Simulation summary

PBEsol run on Al2AsP (space group P-4m2, tetragonal), +2% biaxial strain in the (001) plane finished: cell length a = 4.019 Å, unit-cell parameter c = 5.453 Å, calculated density = 3.013 g/cm^3, nearest-neighbor distance averaged over all atoms = 2.415 Å, minimum first-shell distance around As = 2.457 Å, maximum distance from As to its first-shell neighbors = 2.457 Å
r2SCAN run on Ta (space group Im-3m), at 4 GPa finished: V/N = 17.8 Å3/atom [experiment: Ta (Im-3m) at ambient pressure: volume 18.06 Å³/atom (diffraction)]